First-principles data

## Cs3Sm2AcTe6 (space group C2/m)
r2SCAN+rVV10 shifted to the HSE06 gap results
n(0): 2.42
electronic dielectric constant: 5.84
RI at 589 nm: 2.69
long-wavelength birefringence: 0.108
birefringence at 589 nm: 0.197
absorption threshold for vertical transitions at α = 1 μm⁻¹: 2.69 eV

## ClK2NaO (space group Amm2, No. 38)
r2SCAN+rVV10 results
mean net atomic charge of K from Bader analysis: 0.80 e
mean net atomic charge of Na from Bader analysis: 0.83 e
mean net atomic charge of O from Bader analysis: -1.55 e
mean net atomic charge of Cl from Bader analysis: -0.89 e

## BaLaNi2 (space group Amm2, No. 38)
DFT (r2SCAN) results
Drude plasma energy ħΩ_p: 2.51 eV
rms electron group velocity at EF: 2.47 ×10⁵ m/s
ρ0λ product: 21.8 ×10⁻¹⁶ Ω m²
min. plasma freq.: 2.08 eV
ħω_p (max): 2.91 eV
product of bulk resistivity and mean free path (ρ0λ) along the optimal axis: 18.0 ×10⁻¹⁶ Ω m²

## VMnCo2 (space group P4/mmm)
DFT (r2SCAN) results
electronic density of states at the Fermi level N(EF): 0.51 per eV per atom

## Pd3Sb3Sr2 (space group Immm, No. 71)
r2SCAN+rVV10 results
worst-axis ρ0λ: 43.6 ×10⁻¹⁶ Ω m²

## C15 TiFe2 (space group Fd-3m)
DFT (r2SCAN) results
bulk modulus B0: 146 GPa
observed: TiFe2 (P63/mmc): bulk modulus 193 GPa (powder, energy-dispersive XRD in diamond anvil cell)

## YbMg2RuH8 (space group P-3m1)
DFT (r2SCAN) results
energy above the ground-state hull: 25 meV per atom
E_coh: 3.00 eV per atom
crystal density: 4.91 g/cm^3
formation energy with SOC: -0.452 eV per atom

## quadruple perovskite Co4Cu3O12Y
r2SCAN+U results
electron effective mass m*: 2.30 mₑ

## Al5CaPd (space group P4/mmm, No. 123)
DFT (r2SCAN) results
width of the hyperbolic frequency range: 0.00 eV
interband ε2 averaged over 800–2500 nm: 25

## Ag3FO (space group C2/m, No. 12)
DFT (r2SCAN) results
electronic density of states at the Fermi level N(EF): 0.069 per eV per atom

## IO8P2Tl (space group C2/m, No. 12)
r2SCAN shifted to the HSE06 gap with spin–orbit coupling results
absorption threshold for vertical transitions at α = 1 μm⁻¹: 3.32 eV
calculated absorption onset energy minus bandgap: 0.04 eV
absorption threshold for vertical transitions at α = 10 μm⁻¹: 3.55 eV
direct absorption coefficient at 589 nm: 0.00 per μm
photovoltaic efficiency limit of a 0.5 μm film from direct optical transitions: 2.1 %

## NpO6PdSr2 (space group C2/m, No. 12)
DFT (r2SCAN) results
nearest-neighbour Np–O distance: 1.96 angstrom
nearest-neighbour Pd–O distance: 2.01 angstrom
nearest-neighbour Sr–O distance: 2.44 angstrom

## GaHfRhRu (space group F-43m, No. 216)
DFT (r2SCAN) results
imaginary part of the interband dielectric function at 0.5 eV: 31
imaginary part of the interband dielectric function at 0.75 eV: 28
imaginary part of the interband dielectric function at 1 eV: 29
imaginary part of the interband dielectric function at 1.25 eV: 26
imaginary part of the interband dielectric function at 1.5 eV: 25
imaginary part of the interband dielectric function at 2 eV: 22

## Mg5Pt6Ge (space group Cmmm)
DFT (r2SCAN) results
avg. Bader vol. (Mg): 5.1 Å³
avg. Bader vol. (Pt): 24.2 Å³
avg. Bader vol. (Ge): 13.4 Å³

## ordered Hf0.75Ti0.25Pt (space group Pm, No. 6)
DFT (r2SCAN) results
cell volume per atom: 18 Å³ per atom

## AmO6Ra2Sc (space group Fm-3m, No. 225)
hybrid DFT (HSE06) results
calculated direct band gap: 2.90 eV

## double perovskite Cl6Cs2HoNa
r2SCAN+rVV10 results
mean net atomic charge of Cs from Bader analysis: 0.88 e
mean net atomic charge of Na from Bader analysis: 0.88 e
mean net atomic charge of Ho from Bader analysis: 2.12 e
mean net atomic charge of Cl from Bader analysis: -0.79 e

## Ba4RhSb (space group C2/c, No. 15)
DFT (r2SCAN) results
calculated Eg: 0.0 eV

## Ge2In3NiY3 (space group P-62m, No. 189)
DFT (r2SCAN) results
remark: metallic, and in good metals electrons carry most of the heat
B/G ratio: 1.77
speed of longitudinal sound waves: 4.53 km/s
speed of sound (transverse waves): 2.57 km/s
average speed of sound: 2.86 km/s
Debye characteristic temperature: 306 K
minimum lattice thermal conductivity κ_min: 0.69 W/m·K

## LaReCdH6 (space group F-43m)
DFT (r2SCAN) results
energy separation between the two highest valence bands: 0.01 eV

## AlMnO8W2 (space group Pc, No. 7)
r2SCAN+U results
electron effective mass m*: 5.30 mₑ

## AsNSrZn2 (space group Cmcm, No. 63)
DFT (r2SCAN) results
EFG Vzz (N): 5.74 ×10²¹ V/m²
electric field gradient asymmetry η at the nitrogen nucleus: 0.27
N NQCC (absolute value): 2.84 MHz
highest nuclear quadrupole resonance frequency of nitrogen: 2.32 MHz

## K10Be4O9 (space group P-1)
r2SCAN shifted to the HSE06 gap results
absorption threshold for vertical transitions at α = 1 μm⁻¹: 4.60 eV
calculated absorption onset energy minus bandgap: 0.54 eV
absorption threshold for vertical transitions at α = 10 μm⁻¹: 5.98 eV
direct absorption coefficient at 589 nm: 0.00 per μm
photovoltaic efficiency limit of a 0.5 μm film from direct optical transitions: 0.0 %

## Pd3Ag4 (space group Immm)
DFT (r2SCAN) results
shear modulus: 42.2 GPa
E-modulus: 115 GPa
Poisson's ratio σ: 0.36
crystal density: 11 g/cm^3
bulk modulus: 135 GPa
universal anisotropic index: 1.6